First-principles data

DFT-r2SCAN run on PbGa₃O₆ (space group R3̄) finished: density = 7.16 g/cm³, energy above competing phases = 312 meV/atom, cohesive energy = 4.37 eV/atom
DFT-HSE06 run on AgCd2AlTe4 (space group I-4) finished: calculated band gap = 1.70 eV
r²SCAN+rVV10 run on AgZnGaSe3 (space group Cm) finished: calculated band gap = 0.55 eV
r²SCANh run on Pb2ZrTiO6 (space group I4mm) finished: volume = 13.5 Å³/atom
r²SCAN+U run on Ag₂V₂O₇ (space group C2/c) finished: energy of formation = -1.54 eV/atom
DFT-r2SCAN run on PaCu2In (space group Fm-3m) finished: phonon-limited resistivity at 300 K = 16.5 μΩ cm
r²SCAN+rVV10 run on ordered W₀.₈₇₅Mo₀.₁₂₅Se₂ (space group P6̄m2) finished: shear modulus = 38 GPa, Young's modulus = 91 GPa
DFT-r2SCAN run on (101̄2)-oriented Sc₃Zr₂In₃ surface (space group P6₃/mcm) finished: work function = 3.96 eV
r²SCAN+rVV10 run on (001)-oriented B₂S₂O₉ surface (space group C2) finished: surface energy = 0.12 J/m2
DFT-r2SCAN run on PtAu (space group P4/mmm) finished: shear modulus = 35 GPa, Young's modulus = 99 GPa
r²SCAN+U+rVV10 run on InCr(BO₃)₂ (space group R3̄) finished: calculated least direct gap = 3.56 eV
DFT-r2SCAN run on Th₂CN (space group R3̄m) finished: density = 11.05 g/cm³, energy above competing phases = -3 meV/atom, cohesive energy = 7.17 eV/atom, states at Fermi level = 0.31 per eV per atom
Boltzmann equation in r²SCAN+rVV10 run on Pb2TeSe (space group R-3m) finished: share of the lattice thermal conductivity that is tunnelling between modes at 300 K by the Boltzmann equation in r2SCAN = 18.00 %, ratio of the best direction's lattice thermal conductivity to the worst's at 300 K by the Boltzmann equation in r2SCAN = 1.13, lattice thermal conductivity in its worst direction at 300 K by the Boltzmann equation in r2SCAN = 1.12 W/(m K), mean width of the phonons, as a share of their frequency, at 300 K by the Boltzmann equation in r2SCAN = 8.00 %, mean lattice thermal conductivity at 300 K by the Boltzmann equation in r2SCAN = 1.17 W/(m K); vs experimental value: PbTe0.5Se0.5 (alloy, Fm-3m): thermal conductivity 0.88 W/(m K) (295 K, less the electrons' part)
DFT-r2SCAN run on barium cadmium tantalate (space group P3̄m1) finished: energy of formation = -3.07 eV/atom
DFT-r2SCAN run on (110)-oriented AuBe5-type ZrCu₅ surface finished: surface energy = 1.90 J/m2
DFT-r2SCAN run on CdGa4Sb4Se (space group R3m) finished: energy of formation = -0.34 eV/atom
DFT-r2SCAN run on (310)-oriented Zr₄CuAl surface (space group I422) finished: work function = 3.85 eV
DFT-r2SCAN run on HgCd₂Zn₂Se₅ (space group I4̄m2) finished: volume = 26.4 Å³/atom
DFT-r2SCAN run on YScV₂O₈ (space group I4̄m2) finished: lattice thermal conductivity along a at 300 K by the Boltzmann equation in r2SCAN = 2.70 W/(m K), lattice thermal conductivity along b at 300 K by the Boltzmann equation in r2SCAN = 2.70 W/(m K), lattice thermal conductivity along c at 300 K by the Boltzmann equation in r2SCAN = 3.13 W/(m K), free path beyond which half of the heat is carried at 300 K by the Boltzmann equation in r2SCAN = 4.8 nm, mean lattice thermal conductivity with one isotope of each element at 300 K by the Boltzmann equation in r2SCAN = 2.85 W/(m K), share of the heat-carrying phonons' scattering that is by four-phonon collisions at 300 K by the Boltzmann equation in r2SCAN = 16.0 %
DFT-r2SCAN run on Ca₃ZnSi₂ (space group Pnma) finished: density = 2.68 g/cm³, energy above competing phases = 47 meV/atom, cohesive energy = 3.33 eV/atom, states at Fermi level = 0.32 per eV per atom
DFT-r2SCAN run on Y₁₀Sn₃Te₃ (space group P6̄2m) finished: volume = 27.9 Å³/atom
r²SCAN+rVV10 run on Ag3CdI3 (space group C2/m) finished: density = 5.49 g/cm³, energy above competing phases = 309 meV/atom, cohesive energy = 2.24 eV/atom
DFT-r2SCAN run on RuBe₂ (space group P6₃/mmc) finished: density = 6.95 g/cm³, energy above competing phases = 90 meV/atom, cohesive energy = 4.97 eV/atom, states at Fermi level = 0.60 per eV per atom
DFT-r2SCAN run on KCuTe (space group P6₃/mmc) finished: lattice thermal conductivity in its best direction at 300 K by the Boltzmann equation in r2SCAN = 3.69 W/(m K)
DFT-r2SCAN run on wurtzite-stannite copper cadmium germanium sulfide (space group Pmn2₁) finished: energy of formation = -0.53 eV/atom
DFT-r2SCAN run on Ca₂Zn₂Si₃ (space group Cmcm) finished: phonon-limited resistivity at 300 K = 87.4 μΩ cm
r²SCAN+rVV10 run on holmium(III) sulfide (space group R3̄c) finished: energy of formation = -2.40 eV/atom
perturbation theory (r²SCAN) run on melilite-type Sr₂ZnGe₂O₇ finished: electronic permittivity, as AMSET was given it = 3.1
DFT-HSE06 run on ScAlCO (space group R-3m), temperature: 300, grain: 1 finished: lattice thermal conductivity in its best direction at 300 K by the Boltzmann equation in HSE06 = 20.71 W/(m K), mean lattice thermal conductivity with one isotope of each element at 300 K by the Boltzmann equation in HSE06 = 19.67 W/(m K), share of the heat-carrying phonons' scattering that is by four-phonon collisions at 300 K by the Boltzmann equation in HSE06 = 4.4 %, free path beyond which half of the heat is carried at 300 K by the Boltzmann equation in HSE06 = 56.1 nm, lattice thermal conductivity along a at 300 K by the Boltzmann equation in HSE06 = 20.71 W/(m K), lattice thermal conductivity along b at 300 K by the Boltzmann equation in HSE06 = 20.71 W/(m K)
DFT-HSE06 run on ScMo2O6 (space group P42/mnm) (remark: the magnetic order is undecided) finished: net moment = 0.33 μB/atom
HSE06 with independent particles, at long wavelengths run on MgCd₂Te₃ (space group Cc) finished: long-wave birefringence by independent particles on HSE06's bands = 0.004, long-wave refractive index by independent particles on HSE06's bands = 2.46
DFT-r2SCAN run on Sc₂GaAs (space group Cmcm) finished: density = 4.78 g/cm³, energy above competing phases = 8 meV/atom, cohesive energy = 4.57 eV/atom, states at Fermi level = 0.43 per eV per atom